Calculated properties

| Compound | Space group | experiment | Theory | Result |
|---|---|---|---|---|
| ZnSnO$_{3}$ (zinc metastannate) | C2/m, no. 12 | ZnSnO3 (R-3): optical gap 3.7 eV (at an unstated temperature, by optical absorption) | DFT-LDA | computed smallest valence-to-conduction band gap at the same k-point 1.511 eV |
| Ca2PdNiZn | Imm2 | - | r2SCAN-L | cell volume per atom 20.3 Å³ per atom |